With PBEsol, we obtain for beta-cristobalite SiO2 (space group I-42d) (at 8 GPa) a lowest optical phonon at the zone centre (negative if imaginary) of 215.4 cm⁻¹, a mean lattice thermal conductivity at 300 K of 27.67 W/(m K), a lattice thermal conductivity across the c axis at 300 K of 26.61 W/(m K), a lattice thermal conductivity along the c axis at 300 K of 29.78 W/(m K) and a mean lattice thermal conductivity at 300 K with a single isotope of each element of 27.79 W/(m K). When SiO2 (amorphous, fused quartz) at ambient pressure is measured, the thermal conductivity is 1.38 W/(m K) (300 K). When SiO2 (low quartz, P3121) at ambient pressure is measured, the thermal conductivity is 6 W/(m K) (single crystal, in the basal plane, 298 K). When SiO2 (quartz, P3121) at ambient pressure is measured, the thermal conductivity is 9.2 W/(m K) (single crystal, along c, 298 K).
Calculations on rock-salt NaCl (space group Fm-3m) with PBE+SOC yield a hole mass (harmonic mean over directions) of 1.295 m_e.
With PBEsol, we obtain for rutile-type RuO2 a bulk modulus of 285 GPa. When it is measured, the bulk modulus is 270 GPa (single crystal, high-pressure single-crystal X-ray diffraction).
With revPBE, we obtain for nickeline (NiAs) (space group P63/mmc) (+2% equibiaxial strain in (0001)) a calculated band gap of 0.00 eV. As measured, unstrained NiAs (niccolite, P63/mmc) has a band gap of 0 eV (metallic, no gap).
Calculations on CdCl2-type CdBr2 (space group R-3m) (+4.5% strain along [11-20], no Poisson relaxation) with PBE+D3(BJ) yield a mean distance to the nearest neighbour of 2.781 Å, a shortest distance from Br to its first shell of neighbours of 2.781 Å and a longest distance from Br to its first shell of neighbours of 2.841 Å.
With MACE-MPA-0 (machine-learned potential), we obtain for AgCuSn2 (space group Pmm2) a formation energy of 0.13 eV per atom.
With WC, we obtain for L12 MgAg3 (space group Pm-3m) a density of states within about 0.2 eV of the Fermi level of 0.272 states/eV per atom and a mean Fermi velocity of 13.13 10⁵ m/s.
Calculations on MgZnO2 (space group R-3m) (+1.5% biaxial strain in the (0001) plane) with PBEsol on HSE06 bands + SOC yield an electron mobility at 300 K (mean over directions) of 229.1 cm²/(V s), an electron mobility at 300 K (in the strained plane, on average) of 220.8 cm²/(V s) and an electron mobility at 300 K (normal to the strained plane) of 245.9 cm²/(V s).